| crystal | symmetry | case | method | remark | result | expt. |
|---|---|---|---|---|---|---|
| rock-salt CrN | Fm-3m | - | vdW-DF2 | - | calculated band gap 0.00 eV | - |
| CaSi2B2O8 | Pnma | - | DFT-HSE06 | - | calculated least direct gap 7.65 eV | - |
| La3CuGeSe7 | P63 | - | DFT-PBE | - | lattice constant a 10.804 Å; lattice constant c 6.214 Å | a = 10.62 Å (hexagonal) |
| RhSb3 | Im-3 | - | rVV10 | - | bulk modulus 82 GPa | bulk modulus = 95 GPa (skutterudite) |
| CsCl-type TlCl | - | - | rVV10 | - | volume 28.4 Å³ per atom | volume = 29.68 Å³/atom (diffraction) |
| RuB2-type OsB2 | - | - | PBE0 | - | bulk modulus 341 GPa | bulk modulus = 343 GPa (equation of state) |
| scheelite-type SrMoO4 | I41/a | - | HSE06+D3 | of the electrons alone, at long wavelengths | refractive index 1.83; birefringence 0.000563 | refractive index = 1.91 (at 589 nm) |
| Li2WO3(TeO3) | P21/c | - | HSEsol | - | calculated band gap 4.82 eV | - |
| zinc-blende CdSe | F-43m | - | B3LYP | - | elastic constant C33 58.5 GPa; elastic constant C44 24.0 GPa; elastic constant C66 24.0 GPa | - |
| Fe2(SeO3)3 | P63/m | - | r2SCAN+D4 | - | formation energy -1.14 eV per atom | Fe2(SeO3)3 (phase not stated): formation enthalpy = -1706.2 kJ/mol (298 K) |
| ErPt3 | Pm-3m | - | revPBE+D3 | - | formation energy -1.05 eV per atom | formation enthalpy = -370 kJ/mol (give or take 0.019, by direct synthesis calorimetry) |
| brown phase BaNd2CuO5 | - | - | r2SCAN+D3, with HSE06's ε∞ | - | static dielectric constant 19.6 | static permittivity = 17.6 (ceramic, microwave frequency (GHz)) |
| chalcopyrite CuInTe2 | - | - | BLYP | - | isotropic shear modulus 18.1 GPa; isotropic Young's modulus 46.1 GPa; isotropic Poisson's ratio 0.274; elastic constant C11 49.6 GPa; elastic constant C12 26.7 GPa; elastic constant C13 26.1 GPa | Young's modulus = 64 GPa (chalcopyrite, ultrasound), Poisson's ratio = 0.313 |
| SnP2S6 | R3 | - | B3LYP | it relaxed far from the starting structure | calculated band gap 2.48 eV | band gap = 2.3 eV (layered rhombohedral R3, single crystal, UV-Vis-NIR transmission) |
| orthorhombic VIr | - | - | PET-OMATPES (a learned potential that was trained on r2SCAN), at its own relaxed structure and not DFT's | - | formation energy -0.60 eV per atom | - |
| fluorite CdF2 | Fm-3m | on the r2SCAN structure | AFQMC | - | cohesive energy 3.44 eV per atom | cohesive energy = 229.8 kcal/mol |